Computed values

According to r2SCAN, X2-yttrium oxyorthosilicate (space group C2/c) has a volume per atom of 13.4 Å3/atom. As measured, it has a volume of 13.32 Å³/atom (diffraction). According to r2SCAN, BNT (NaBiTi2O6) (space group I4mm) has a volume per atom of 12.6 Å3/atom. At the r²SCANh level, Ba14AcBi7In6O42 (space group R-3) shows a volume per atom of 15.4 Å3/atom. At the r²SCAN+rVV10 level, K16Cd8OTe15 (space group Pmc21) shows a volume per atom of 36.9 Å3/atom. At the r2SCAN level, TaMo7Ge4Si12 (space group I4/mmm) shows a volume per atom of 13.9 Å3/atom. At the r²SCAN+rVV10 level, copper(I) tetrathiophosphate (Cu3PS4) (space group I-42m) shows a volume per atom of 16.9 Å3/atom. Measurements on Cu3PS4 (Pmn21) find a volume of 17.52 Å³/atom (diffraction). According to r2SCAN, CdInAlSnN4 (space group I-4) has a volume per atom of 14.1 Å3/atom. According to r2SCAN, Be2BPN4 (space group I-42m) has a volume per atom of 7.2 Å3/atom. At the r2SCAN level, trivanadium tetrasulfide (V3S4) (space group C2/m) shows a volume per atom of 16.6 Å3/atom. When V3S4 (C2/m) is measured, the volume is 15.62 Å³/atom (diffraction). According to r²SCAN+rVV10, Ta7BS2 (space group I4/mmm) has a volume per atom of 16.6 Å3/atom. According to r²SCAN+U, trippkeite (copper(II) metaarsenite) has a volume per atom of 14.8 Å3/atom. When it is measured, the volume is 14.65 Å³/atom (diffraction). According to r2SCAN, BaSc2Te4 (space group P2/m) has a volume per atom of 36.0 Å3/atom. According to r2SCAN, Sc4Se2S (space group Cmmm) has a volume per atom of 21.2 Å3/atom. At the r2SCAN level, Ba3Rh2O9 (space group P63/mmc) shows a volume per atom of 14.9 Å3/atom. At the r²SCAN+rVV10 level, Rh2SnAs (space group P21/m) shows a volume per atom of 16.9 Å3/atom. At the r2SCAN level, Sc4HfSiO4(AsO4)4 (space group I41/a) shows a volume per atom of 11.4 Å3/atom. According to r2SCAN, Y2Mg2Ru (space group I4/mmm) has a volume per atom of 23.9 Å3/atom. According to r²SCAN+rVV10, Rh4SnBi (space group Pmn21) has a volume per atom of 16.2 Å3/atom. At the r²SCAN+rVV10 level, NiCuBi (space group Fm-3m) shows a volume per atom of 16.7 Å3/atom. According to r²SCAN+rVV10, Rb4CaF6 (space group R-3c) has a volume per atom of 19.7 Å3/atom. At the r²SCAN+rVV10 level, Y3Bi2Se (space group P-3m1) shows a volume per atom of 28.6 Å3/atom. At the r2SCAN level, Ta5B6 (space group Cmmm) shows a volume per atom of 10.6 Å3/atom. When it is measured, the volume is 10.61 Å³/atom (diffraction). At the r²SCAN+rVV10 level, RbK2NaMg6Sn2O12 (space group Cmcm) shows a volume per atom of 11.6 Å3/atom. According to r2SCAN, Cr2Zr2SiO12 (space group Pbcn) has a volume per atom of 16.4 Å3/atom. At the HSE06 level, NaCuHgHfO4 (space group P-1) shows a volume per atom of 14.5 Å3/atom. According to HSE06, Ag2ZnO2 (space group P41212) has a volume per atom of 14.4 Å3/atom. At the r2SCAN level, Sc2TaC2Br (space group P63/mmc) shows a volume per atom of 14.6 Å3/atom. At the r2SCAN level, Zr7Sn16TcO48 (space group P-31m) shows a volume per atom of 12.1 Å3/atom. According to r2SCAN, KSr3SbO6 (space group C2/c) has a volume per atom of 15.8 Å3/atom. According to HSEsol, Mg20BeSe20S (space group P1) has a volume per atom of 25.2 Å3/atom. At the HSE06 level, Ba12Sr4Ca7Mo8O45(BO3) (space group Cm) shows a volume per atom of 14.5 Å3/atom. According to r2SCAN, RhTaO4 (space group I41md) has a volume per atom of 11.2 Å3/atom.